{"compound": "ZrSi2O6", "space_group": "C2/c", "system": "compare: mixture", "method": "PBEsol against the same mixture relaxed again", "ΔE vs. competing-phase mixture (PBEsol) [meV per atom]": 56}
{"compound": "La2Rh2Sn (010)", "space_group": "C2/c", "method": "DFT-r2SCAN", "E_surf [J/m2]": 0.94}
{"compound": "HfMnGe (112)", "space_group": "Pnma", "method": "DFT-r2SCAN", "E_vac − E_F [eV]": 4.20}
{"compound": "calcium hydroxide-II", "method": "r2SCAN+rVV10", "E_form [eV atom⁻¹]": -2.04, "experimental value": "Ca(OH)2 (portlandite, P-3m1): formation enthalpy -986.09 kJ/mol (298 K)"}
{"compound": "MnTi2S6", "space_group": "P-3m1", "method": "DFT-HSE06", "volume [Å3/atom]": 21.9}
{"compound": "NaZn2GaTe4", "space_group": "I-42m", "method": "r2SCAN+rVV10", "E_form [eV atom⁻¹]": -0.56}
{"compound": "Ti3ON3", "space_group": "Cmcm", "method": "DFT-r2SCAN", "E_form [eV atom⁻¹]": -1.99}
{"compound": "CsNaPbO3", "space_group": "C2/c", "method": "r2SCAN+rVV10", "volume [Å3/atom]": 18.0}
{"compound": "Li3MoO4", "space_group": "P-1", "system": "start: r²SCAN", "method": "G0W0 from r2SCAN", "lowest direct QP gap from one-shot GW starting from r2SCAN [eV]": 2.52, "G₀W₀/r²SCAN gap difference E_g(direct) − E_g(fundamental) [eV]": 0.13}
{"compound": "Ti4NiBi2", "space_group": "I4/mcm", "method": "DFT-r2SCAN", "E_form [eV atom⁻¹]": -0.34}
{"compound": "Li2Nd3In4", "space_group": "C2/m", "method": "DFT-r2SCAN", "remark": "4f moments left out", "magnetic moment per atom [μB/atom]": 0.00}
{"compound": "barium metaniobate (BaNb2O6)", "space_group": "P-31m", "system": "no spin", "method": "DFT-r2SCAN", "volumetric mass density [g cm⁻³]": 4.95, "E_coh [eV atom⁻¹]": 6.65, "experimental value": "BaNb2O6 (orthorhombic): density 5.44 g/cm³ (298 K)"}
{"compound": "Ti2NbSi (210)", "space_group": "P42/n", "method": "DFT-PBEsol", "E_vac − E_F [eV]": 4.24}
{"compound": "bismuth oxysulfide (Bi2O2S)", "space_group": "Pnnm", "method": "DFT-r2SCAN", "shear modulus [GPa]": 30, "Young's modulus (Y) [GPa]": 77}
{"compound": "KNi2S2", "space_group": "I4/mmm", "method": "DFT-r2SCAN", "remark": "the magnetic order is undecided", "largest atomic magnetic moment [Bohr magnetons]": 1.10, "saturation magnetization [T]": 0.36, "Fermi-level spin polarization magnitude [%]": 39, "magnetic energy difference ΔE = E_other − E_FM (lowest-energy other order) [meV per magnetic atom]": 0.0}
{"compound": "Ba2SiTe4", "space_group": "P21/m", "method": "diffusion Monte Carlo on cohesion (with LDA's fixed nodes)", "DMC atomization energy per atom [eV atom⁻¹]": 3.86}
{"compound": "Ca2V3O8", "space_group": "C2/m", "method": "r2SCAN+U", "volumetric mass density [g cm⁻³]": 3.83, "E_hull (compound itself excluded from the hull) [meV per atom]": 23}
{"compound": "Ba2AsCl", "space_group": "R-3m", "method": "the RPA on formation and cohesion (on r2SCAN's orbitals)", "RPA atomization energy per atom [eV atom⁻¹]": 3.84, "RPA energy of formation ΔE_f [eV atom⁻¹]": -1.95}
{"compound": "Hf3Ni7 (1-10)", "space_group": "P-1", "system": "no spin", "method": "DFT-r2SCAN", "E_surf [J/m2]": 2.37}
{"compound": "Ti4Al3", "space_group": "P6/mmm", "method": "the RPA on formation and cohesion (on r2SCAN's orbitals)", "remark": "from hcp Ti", "RPA energy of formation ΔE_f [eV atom⁻¹]": -0.345}
{"compound": "V2GaC", "space_group": "P63/mmc", "method": "DFT-PBEsol", "volumetric mass density [g cm⁻³]": 6.58, "E_hull (compound itself excluded from the hull) [meV per atom]": -74, "electronic DOS g(E_F) [per eV per atom]": 0.57, "experimental value": "density 6.39 g/cm³ (theoretical density from lattice parameters)"}
{"compound": "Pt5In2Al", "space_group": "Pbam", "method": "DFT-r2SCAN", "volumetric mass density [g cm⁻³]": 15.80, "E_coh [eV atom⁻¹]": 5.25, "electronic DOS g(E_F) [per eV per atom]": 0.33}
{"compound": "MnCo3Si4 (10-11)", "space_group": "R3", "method": "DFT-r2SCAN", "E_surf [J/m2]": 1.94}
{"compound": "HfPdGa2", "space_group": "Pnma", "method": "DFT-r2SCAN", "volumetric mass density [g cm⁻³]": 10.78, "E_hull (compound itself excluded from the hull) [meV per atom]": -5, "E_coh [eV atom⁻¹]": 4.70, "electronic DOS g(E_F) [per eV per atom]": 0.14}
{"compound": "Co3Si", "space_group": "P63/mmc", "system": "(10-10) surface, no spin", "method": "DFT-PBEsol", "E_surf [J/m2]": 2.50}
{"compound": "Ba3Y2O6", "space_group": "I4/mmm", "method": "diffusion Monte Carlo on cohesion (with LDA's fixed nodes, against r2SCAN)", "diffusion Monte Carlo correction to the cohesive energy [eV atom⁻¹]": 0.02}
{"compound": "Cr7Re6", "space_group": "R-3m", "method": "DFT-PBEsol", "E_form [eV atom⁻¹]": -0.04}
{"compound": "SmNpO4", "space_group": "R-3m", "method": "DFT-r2SCAN", "B_0 [GPa]": 195}
{"compound": "Ir2Si3", "space_group": "R-3c", "system": "(11-23) surface", "method": "DFT-r2SCAN", "E_surf [J/m2]": 1.21}
{"compound": "lithium cadmium borate (LiCdBO3)", "space_group": "P-1", "method": "AFQMC on cohesion (with the RPA's size correction)", "AFQMC cohesive energy [eV atom⁻¹]": 5.01, "ratio of the correlation contribution to the total cohesive energy [%]": 31}
{"compound": "Co3Pd", "space_group": "P63/mmc", "method": "DFT-r2SCAN", "volume [Å3/atom]": 11.9}
{"compound": "PuSn3", "space_group": "Pm-3m", "method": "DFT-r2SCAN", "volume [Å3/atom]": 25.5, "experimental value": "volume 24.81 Å³/atom (diffraction)"}